Task: estimate the r2SCAN+rVV10 result for BiAsSe₃ in R3m.
Answer: volume per atom 25.9 Å³ per atom

In the lab, Fe3Al2Si3 (P-1) shows a band gap of 0.18 eV (polycrystal, Arrhenius plot of resistivity).
Task: estimate the PBEsol+U result for Fe3Al2Si3 in P-1.
Answer: theoretical maximum bandgap in the neighbourhood of the Fermi energy 0.443 eV and theoretical E_LUMO − E_HOMO 0.443 eV

Task: estimate the DD-r2SCANH result for a neutral Ca interstitial in CaIn2SnO6 in R3 (30-atom cell) (remark: doubtful).
Answer: theoretical maximum bandgap in the neighbourhood of the Fermi energy 1.739 eV

Q: What does r2SCAN meta-GGA give for a neutral Hf vacancy (site 2 of 3) in Hf5Ga6 in Cmmm (44-atom cell)?
A: The density of states within about 0.4 eV of the Fermi energy is 0.465 states/eV per atom.

Q: What does DFT (PBEsol) give for the (100) surface of CaCo2P2 in I4/mmm (5.7 Å film)?
A: The surface energy σ is 1.61 J/m^2.

Task: estimate the DFT (PBEsol) result for neutral interstitial carbon (Cᵢ) in Nb₃Zn in Pm3̄n (32-atom cell).
Answer: density of states within about 0.4 eV of the Fermi energy 1.039 states/eV per atom

Q: What does r2SCAN+rVV10 give for bismuth at the tin position (BiSn) in AuSnInSe₃ in Cmcm (1 in 6) (remark: doubtful: it includes the strain energy of another functional's geometry)?
A: The substitutional energy is 0.83 eV.

Q: What does r2SCAN meta-GGA give for a neutral Mo-on-Ta antisite (next to 2 Mo and 6 W) in Ta3W3Mo2 in P-1 (32-atom cell)?
A: The average outward displacement of the defect's nearest neighbors is -0.023 angstrom and the largest host-atom relaxation distance is 0.029 angstrom.

Task: estimate the vdW-DF2 result for Ga substituting for Si in SrPdAuSi2 in I-4m2 (1 in 10).
Answer: density of states within about 0.4 eV of the Fermi energy 0.470 states/eV per atom

Q: What does HISS give for Cd₃STe₂(112̄0) in P3m1 (4.4 Å film)?
A: The ionization potential (IP) is 6.35 eV.

Task: estimate the r2SCAN meta-GGA result for Mg₂RhAl₃ in P6₃/mmc.
Answer: volume per atom 16.7 Å³ per atom

Q: What does optPBE-vdW give for Be₃ZnTe₂S₂ in Cmm2?
A: The heat of formation is -0.68 eV atom⁻¹.

Q: What does GW (G₀W₀@r2SCAN) give for YCuO₃(010) in Pbcm (6.1 Å film)?
A: The theoretical E_gap is 2.62 eV.

Task: estimate the r2SCAN meta-GGA result for MgB₄(001) in Pnma (3.7 Å film).
Answer: work function 4.00 eV

Q: What does optPBE-vdW give for a sheet of Hf2Ti2Se5Te3 in Pm (1 layer)?
A: The work function is 5.16 eV.

Q: What does HSE06 hybrid DFT give for La₂SbTe₃ in P4/nmm?
A: The density of states within about 0.4 eV of the Fermi energy is 0.148 states/eV per atom.